First-principles data

formula, symmetry, case, measured, method, remark, result
β-HgS, -, -, "HgS (F-43m): optical gap 0.54 eV (film, absorption edge from transmission and reflection)", HSE, -, theoretical E_g^dir 0.39 eV
SnBrF, P4/nmm, -, -, "r2SCAN with independent particles and HSE06's gap, where absorption reaches 1 per μm", "by direct transitions alone, 1.21 eV above the indirect gap", photon energy at which the absorption coefficient reaches 1 μm⁻¹ 3.95 eV
PrN2, I4/mmm, -, -, r²SCAN, -, E_f -0.82 eV/atom
TcReW2B2, Cm, -, -, r²SCAN, -, E_f -0.30 eV/atom
Rb2MgSnO4, P2/m, -, -, r²SCAN, -, cell volume per atom 14.4 Å3/atom
AuLi3Te2, R-3c, -, -, r2SCAN+rVV10, -, cell volume per atom 23.7 Å3/atom
NaGe2H3O, P-3m1, -, -, r2SCAN with spin-orbit coupling, -, VBM spin splitting (r2SCAN) 0.000 meV; Rashba parameter at the VBM (r2SCAN) 0.00 eV Å; CB-edge spin splitting Δ_c from r2SCAN 0.000 meV; r2SCAN Rashba coefficient α_R at the CBM 0.00 eV Å; valley splitting energy at the top of the valence band with the r2SCAN meta-GGA 0.000 meV
K2HgF2, I4/mmm, -, -, "an independent-particle absorption spectrum (r2SCAN+rVV10, shifted to HSE06's gap)", -, ε_∞ (IPA) 3.51; long-wavelength birefringence in the independent-particle approximation 0.269; long-wavelength refractive index (IPA) 1.87; difference in optical absorption threshold between polarizations 1.59 eV; theoretical absorption onset relative to the band gap 1.79 eV
TlIn5S6, P21/m, -, -, r2SCAN+rVV10, -, low-frequency dielectric constant 20.3
Sb2OSeS, C2/m, -, -, r2SCAN+D4, -, net spin moment 0.00 μB per atom
(NH4)2PdCl6, Fm-3m, -, -, HSE06+D3, -, theoretical band-gap energy 2.25 eV
Ga2BaTe4, Cccm, -, -, r²SCAN, -, ion-clamped dielectric constant 7.56
SnCs2S3, Cmcm, -, -, a symmetry test for piezoelectricity, -, "maximum piezoelectric energy-harvesting FOM (e31,f)²/(ε_0ε_r) 0.0 GPa; hydrostatic piezoelectric charge coefficient 0.0 pC/N; maximum shear-mode piezoelectric charge coefficient 0.0 pC/N; max. thickness-shear k² 0.0 %"
TiS2, P-3m1, "gap: HSE06, wavelength: 589, thickness: 500", -, "an independent-particle absorption spectrum (r2SCAN, shifted to HSE06's gap)", -, theoretical absorption onset relative to the band gap 0.36 eV; 589 nm refractive index 2.87; optical birefringence at 589 nm 0.741
half-Heusler RuNbSb, -, -, -, r²SCAN, -, cell volume per atom 19.5 Å3/atom
AuLiS, Cmcm, -, -, HSE, -, theoretical E_g^dir 2.70 eV